The (110) surface of Y5RuIr4 (P4/mmm) (9.6 Å film) was studied in HSE06, where its calculated band-gap energy equals 0.00 eV. Within HSE06, the point defect Co_{P} (site 2 of 2) in orthorhombic cadmium diphosphide (1 of 16 replaced) is found to have a calculated largest E_g near the Fermi energy of 1.325 eV and a calculated ε(lowest unoccupied) − ε(highest occupied) of 1.325 eV. In the lab, undoped CdP2 (P43212) shows a band gap of 2.06 eV (single crystal, 300 K).